When diamond cubic Si is calculated with MACE-MPA-0 (machine-learned potential), the Voigt–Reuss–Hill shear modulus is 49.18 GPa, the modulus of elasticity (Hill average) is 124.0 GPa, the C11 is 127.3 GPa, the C12 is 65.87 GPa, the C44 is 67.39 GPa and the VRH Poisson's ratio is 0.261. Experiment gives Si (Fd-3m) a shear modulus of 66.6 GPa (isotropic aggregate from single-crystal elastic constants), a Young's modulus of 160 GPa (roughly), a C11 of 165.6 GPa (cubic, single crystal), a C12 of 63.9 GPa (diamond cubic, single crystal, 300 K, picosecond acoustics phonon imaging), a C44 of 79 GPa (A4 (diamond), single crystal) and a Poisson's ratio of 0.22 (298 K).

When Ag3PS3 (R3c) is calculated with PBEsol, the average volume per atom is 20 Å3/atom.

When Zr2CN (P-3m1) is calculated with r2SCAN, the average volume per atom is 13 Å3/atom.

We ran PBE on cubic antiperovskite Rb3AuO and found that its formation energy per atom is -0.7 eV per atom.

We ran PBE on 51R-SiC (-0.8% equibiaxial strain in (0001)) and found that its average volume per atom is 10 Å3/atom. In the lab, unstrained SiC (51-layer polytype, R3m) shows a volume of 10.34 Å³/atom (diffraction).

When Al4Se3S (P3m1) is calculated with PET-MAD-S 1.6+D3(BJ) (machine-learned potential), the C44 is 7.41 GPa.

We ran PET-OMat-S+D3(BJ) (machine-learned potential) on 3R-MoS2 (+2.4% axial strain in the [11-20] direction) and found that its total energy per atom referenced to zero strain is 5.462 meV per atom and its uniaxial stress σ (positive in tension) is 4.178 GPa.

We ran PBEsol on cubic perovskite YAlO3 and found that its hole eff. mass (directional harmonic avg.) is 0.723 m_e, its Voigt–Reuss–Hill shear modulus is 148.2 GPa, its modulus of elasticity (Hill average) is 361.9 GPa, its C11 is 404.7 GPa and its C12 is 122.0 GPa.